First-principles data

Crystal & Space group & System & experiment & Functional & Remark & Calculated smallest valence-to-conduction band gap at the same k-point [eV] \\
\hline
rutile titanium dioxide & - & - & smallest direct gap = 3.2 eV (rutile) & PBEsol+U & - & 2.297 \\
GeCP$_{2}$H$_{5}$I$_{3}$ & Amm2 & keeping the SnCP$_{2}$H$_{5}$I$_{3}$ lattice & - & r2SCAN & - & 1.543 \\
calcium fluoride (CaF$_{2}$) & Fm$\bar{3}$m & - & smallest direct gap = 11.7 eV (fluorite, single crystal, Γ15-Γ1 interband transition, above exciton peak, reflection spectra) & r²SCAN+rVV10 & - & 8.236 \\
Ga$_{4}$Te$_{2}$SeS & P3m1 & +1.2% (0001) biaxial strain & - & PBEsol0 & doubtful: the step to a band edge, which was taken from another method's bands, may not hold here & 1.141 \\
BrF3 & Cmc21 & - & - & HSE06@PBE & - & 3.948 \\
Mg$_{8}$S$_{7}$Se & P3m1 & under uniaxial strain of -1% in the [1$\bar{1}$00] direction & - & HSE06@PBE & - & 3.482 \\
Ga$_{3}$As$_{2}$Sb & I$\bar{4}$m2 & - & - & HSEsol & - & 0.849 \\
Y$_{3}$In$_{5}$N$_{8}$ & Cmm2 & - & - & HSE03 & - & 1.927 \\
Ba$_{3}$HfTi$_{2}$O$_{9}$ & Pmm2 & +1.6% (001) biaxial strain & - & LAK & - & 2.969 \\
SnSi2 & P3m1 & - & - & PBE0 & - & 1.177 \\
In$_{3}$GaP$_{4}$ & P$\bar{4}$3m & under uniaxial strain of -3% in the [110] direction & In0.75Ga0.25P (P63mc): band gap = 1.6 eV (nanostructure, 10 K, photoluminescence assigned to band-to-band emission) & PBE & - & 0.536 \\
strontium hafnate (SrHfO$_{3}$) & P4/mbm & - & SrHfO3 (Pnma): band gap = 6.1 eV (film, spectroscopic ellipsometry) & PBE0@PBE & - & 6.401 \\